- hexagonal ordered W0.5Mo0.5Se2 in #187: PET-OMat-S+D3(BJ) (machine-learned potential) mean atomic volume 20 Å^3/atom
- Ga2InAlP4 in P3m1: MACE-MPA-0 (machine-learned potential) mean atomic volume 22 Å^3/atom
- hexagonal PbRh in #194: DFT (r2SCAN) mean atomic volume 21 Å^3/atom [observed: PbRh (P6/mmm): volume = 20.61 Å³/atom (diffraction)]
- tetragonal NbErS4 in #119: DFT (PBEsol) mean atomic volume 23 Å^3/atom
- trigonal SnHfSe4 in #164, at 3 GPa: CHGNet 0.3.0+D3(BJ) (machine-learned potential) mean atomic volume 23 Å^3/atom
- Bi2O3 in Fdd2, +2% biaxial strain in the (010) plane: PET-MAD-S 1.6 (machine-learned potential) mean atomic volume 18 Å^3/atom [observed: unstrained Bi2O3 (P-421c): volume = 16.91 Å³/atom (diffraction)]
- tetragonal RuMoN in #119, at 12 GPa: DFT (PBE) mean atomic volume 11 Å^3/atom
- TaNbN2 in P3m1: DFT (PBE) mean atomic volume 13 Å^3/atom
- cubic VAgKF6 in #216: DFT (PBEsol) mean atomic volume 17 Å^3/atom
- monoclinic Ni5Fe2 in #12, biaxially strained by +1.5% in the (001) plane: DFT (PBEsol) mean atomic volume 11 Å^3/atom
- trigonal Ta2CdBa3O9 in #164, biaxially strained by -0.75% in the (0001) plane: SevenNet-0 (machine-learned potential) mean atomic volume 15 Å^3/atom
- orthorhombic ZnBa2Sb2 in #72, biaxially strained by -0.5% in the (001) plane: DFT (PBE) mean atomic volume 36 Å^3/atom [observed: unstrained ZnBa2Sb2 (Ibam): volume = 35.37 Å³/atom (200 K, diffraction)]
- WAs in P63mc: DFT (PBE) mean atomic volume 18 Å^3/atom
- KLiAu2S2 in Amm2, +1.6% biaxial strain in the (001) plane: PBE+D3(BJ) mean atomic volume 24 Å^3/atom
- monoclinic CdMg2O3 in #12, biaxially strained by +0.75% in the (100) plane: PET-OMAD-S (machine-learned potential) mean atomic volume 11 Å^3/atom
- cubic NbTaK2O6 in #225: SevenNet-0+D3(BJ) (machine-learned potential) mean atomic volume 13 Å^3/atom